First-principles data

[r2SCAN] Zn15Ag2Th2 (space group R-3m): mean atomic volume = 16.3 Å^3/atom
[r2SCAN] PbNb2O6 (lead metaniobate) (space group C2/m): mean atomic volume = 14.9 Å^3/atom; vs experiment: PbNb2O6 (R3m): volume = 13.62 Å³/atom (diffraction)
[r2SCAN] Cu2Tl2GeTe4 (space group Fmm2): mean atomic volume = 28.2 Å^3/atom
[r2SCAN] Rh7W (space group C2/m): mean atomic volume = 13.9 Å^3/atom
[r2SCAN] InMg3N (space group Pm-3m): mean atomic volume = 16.5 Å^3/atom
[r2SCAN] CaRbSb (space group P4/nmm): mean atomic volume = 41.1 Å^3/atom
[PBEsol] ZrSc3O (space group Pm-3m): mean atomic volume = 17.8 Å^3/atom
[HSE06] CaZnOS (calcium zinc oxysulfide) (space group P63mc): mean atomic volume = 17.5 Å^3/atom